Simulation summary

## rock-salt ThC (space group Fm-3m)
r2SCAN-L results
ΔE_f: -0.45 eV per atom
measured: formation enthalpy -125 kJ/mol (NaCl type)

## rhombohedral AgTaO₃ (space group R3c, No. 161)
GGA-PBE results
ΔE_f: -1.98 eV per atom

## CdI2-type TiCl2 (space group P-3m1)
LAK results
remark: it relaxed far from the starting structure
ΔE_f: -1.90 eV per atom
measured: formation enthalpy -504.6 kJ/mol (298 K)

## Mg2Cu (space group Fddd)
r2SCAN0 results
ΔE_f: -0.11 eV per atom
measured: formation enthalpy -26.4 kJ/mol, or -0.09121 eV/atom (powder, solution calorimetry in liquid tin)

## zinc-blende BN
r2SCANh results
ΔE_f: -1.35 eV per atom
measured: formation enthalpy -266.8 kJ/mol, or -1.383 eV/atom (cubic (c-BN), 298 K, fluorine combustion calorimetry)

## wurtzite BeO (space group P63mc)
LDA results
ΔE_f: -3.09 eV per atom
measured: formation enthalpy -145.4 kcal/mol (α, 298 K)

## Ba₂GdNbO₆ double perovskite (space group I4/m, No. 87)
BLYP results
ΔE_f: -3.20 eV per atom

## C2 Gd1 (space group I4/mmm, No. 139)
HSE results
ΔE_f: -0.18 eV per atom
measured: formation enthalpy -25 kcal/mol (298 K)

## tetragonal TlInSe2 (space group I4/mcm)
PBE0 results
ΔE_f: -0.64 eV per atom

## orthorhombic OsB₂ (space group Pmmn, No. 59)
HSE06, corrected for spin-orbit coupling results
ΔE_f: -0.26 eV per atom

## rock-salt SrO (space group Fm3̄m, No. 225)
r2SCAN0 results
ΔE_f: -2.96 eV per atom
measured: formation enthalpy -3.059 eV/atom (NaCl type)

## double perovskite Ca₂AlTaO₆
HSE results
ΔE_f: -3.17 eV per atom

## Nb₂SnC MAX phase (space group P6₃/mmc, No. 194)
rev-vdW-DF2 results
ΔE_f: -0.49 eV per atom

## yellow-phase CsPbI₃
SCAN results
ΔE_f: -1.13 eV per atom
measured: formation enthalpy -538.9 kJ/mol (solution calorimetry in DMSO)

## sulvanite (Cu₃VS₄)
HSEsol results
ΔE_f: -0.73 eV per atom

## Al1 Li1 O2 (space group P4₁2₁2, No. 92)
r2SCAN+D3 results
ΔE_f: -2.99 eV per atom
measured: formation enthalpy -3.08 eV/atom (298 K, Kubaschewski's thermochemical tables)